DFT results

compound; space group; system; functional; volume [Å³ per atom]; lab value
alpha-Sc; -; -; PET-OMAD-S (machine-learned potential); 23.6; volume 24.81 Å³/atom (diffraction)
Na₄IBr₃; Pm3̄m; -; PBEsol; 28.0; -
zinc-blende AlP; F-43m; -; PBE; 20.9; -
rock-salt RbCl; -; -; PBEsol; 35.0; volume 35.63 Å³/atom (diffraction)
B1 ZrN; -; -; LDA; 11.5; volume 11.99 Å³/atom (diffraction)
AlAs (aluminum arsenide); -; -1.6% uniaxial strain parallel to [001]; PBEsol; 22.8; unstrained AlAs (F-43m): volume 22.67 Å³/atom (diffraction)
intermetallic CoRh₂Al₃; P3̄m1; -; PBEsol; 12.6; -
hcp Lu; -; P = 8 GPa; r²SCAN; 25.3; Lu (P63/mmc) at ambient pressure: volume 29.69 Å³/atom (diffraction)
2H-Ag; -; P = 4.5 GPa; PBEsol; 16.1; Ag (P63/mmc) at ambient pressure: volume 17.81 Å³/atom (diffraction)
Li₂ClF; P4/mmm; -; PET-OMAD-S (machine-learned potential); 12.7; -
CuAu-ordered InGaP2; P-4m2; +2% biaxial strain in the (001) plane; LDA; 22.8; -
GaN (gallium nitride); -; (112̄0) biaxial strain, ε = +0.8%; PET-OMat-S (machine-learned potential); 11.9; unstrained GaN (P63mc): volume 11.52 Å³/atom (diffraction)